First-principles data

We ran GGA-PBEsol on BaNiO3 (space group P6_3mc, hexagonal) ((0001) plane strained biaxially by +2%, remaining dimensions unchanged) and found that its calculated E_g (direct) is 1.276 eV. We ran GGA-PBEsol on Zr2NiAu (space group P4mm, tetragonal) and found that its room-temperature resistivity is 18.7 μΩ·cm. We ran optB88-vdW on VMoSi3Ge (space group Cm, monoclinic) and found that its electronic density of states near the Fermi level (within about 0.2 eV) is 0.367 states/eV per atom. When TiVCN (space group P4mm, tetragonal) is calculated with HSEsol+SOC, the calculated band gap E_g is 0.00 eV. We ran DFT-LDA on PbGeTe4 (space group I422) and found that its enthalpy of formation is 0.00 eV per atom. When B4PAs2Sb (space group R3m, rhombohedral) ((11-20) in-plane biaxial strain of -0.5%) is calculated with SevenNet-l3i5 (machine-learned potential), the total energy per atom referenced to zero strain is 0.559 meV/atom and the average in-plane stress (tensile positive) is -1.260 GPa. We ran MACE-MPA-0 (machine-learned potential) on Sn3C3Si2 (space group P3m1, trigonal) and found that its enthalpy of formation is 0.65 eV per atom. When Nb4AsP3 (space group C2) (+1.5% biaxial strain in the (001) plane, other dimensions held) is calculated with optB88-vdW, the electronic density of states near the Fermi level (within about 0.2 eV) is 0.147 states/eV per atom. We ran WC on NaLi3Se2 (space group P-4m2) and found that its calculated E_g (direct) is 2.849 eV. We ran GGA-PBEsol on V3Mn2Pd (space group P4/mmm) and found that its lattice constant a is 2.782 Å, its c lattice constant is 9.524 Å, its crystal density is 8.315 g/cm3, its mean NN distance is 2.483 Å and its average distance from Pd to its 8 nearest neighbors is 2.731 Å. We ran r2SCAN meta-GGA on Al3PAsSb (space group Cm, monoclinic) and found that its enthalpy of formation is -0.49 eV per atom. When AlGa3Se2S2 (space group Pm, monoclinic) is calculated with HSE06+D3, the crystal density is 4.017 g/cm3, the mean NN distance is 2.353 Å, the lattice constant a is 6.359 Å, the unit-cell parameter b is 3.677 Å, the c lattice constant is 8.353 Å and the conventional-cell β is 104.1 deg. We ran PET-OMat-S (machine-learned potential) on ScCu2In (space group Fm-3m, cubic) (fixed GdCu2In cell) and found that its lowest optical phonon frequency at Γ (imaginary shown as negative) is 78.79 1/cm. When half-Heusler LuNiSb (space group F-43m, cubic) (under 2 GPa) is calculated with GGA-PBEsol (remark: without LO-TO splitting), the highest phonon wavenumber at q = 0 (without LO–TO splitting) is 203 1/cm. We ran GGA-PBEsol on Fe3Si (space group I4/mmm, tetragonal) and found that its average volume per atom is 10.6 Å^3/atom. Measurements on Fe3Si (Fm-3m) find a volume of 11.24 Å³/atom (diffraction). We ran r2SCAN meta-GGA on Ta3NbAsN3 (space group Cm, monoclinic) and found that its enthalpy of formation is -0.85 eV per atom. When Ba5P4 (space group Cmce, orthorhombic) is calculated with vdW-DF2, the calculated E_g (direct) is 1.086 eV. When TiNbAlC (space group P-6m2) is calculated with PET-OMAD-S (machine-learned potential), the G_VRH is 105.1 GPa, the Young's modulus (Voigt–Reuss–Hill average) is 254.3 GPa, the elastic tensor component C11 is 280.4 GPa, the elastic tensor component C12 is 77.13 GPa, the elastic tensor component C13 is 81.89 GPa and the elastic tensor component C33 is 272.1 GPa. When In3AlP2Sb2 (space group P3m1, trigonal) is calculated with GGA-PBEsol, the average volume per atom is 28.4 Å^3/atom. When Nb3C2 (space group C2/m, monoclinic) is calculated with HISS+SOC, the electronic density of states near the Fermi level (within about 0.2 eV) is 0.392 states/eV per atom. We ran PET-MAD-S 1.6 (machine-learned potential) on CsNaMg2P2 (space group P4mm) and found that its average volume per atom is 27.0 Å^3/atom. When La3ScSe4O4 (space group C2, monoclinic) is calculated with GGA-PBEsol, the enthalpy of formation is -2.55 eV per atom. When SrCu2SiS4 (space group I-42m) (+1.2% biaxial strain in the (001) plane) is calculated with GGA-PBEsol, the lowest optical phonon frequency at Γ (imaginary shown as negative) is 54.03 1/cm. When InGa3P2Sb2 (space group R3m, rhombohedral) is calculated with GGA-PBEsol, the G_VRH is 31.96 GPa, the Young's modulus (Voigt–Reuss–Hill average) is 81.12 GPa, the elastic tensor component C11 is 103.8 GPa, the elastic tensor component C12 is 34.52 GPa, the elastic tensor component C13 is 30.96 GPa and the elastic tensor component C33 is 128.0 GPa.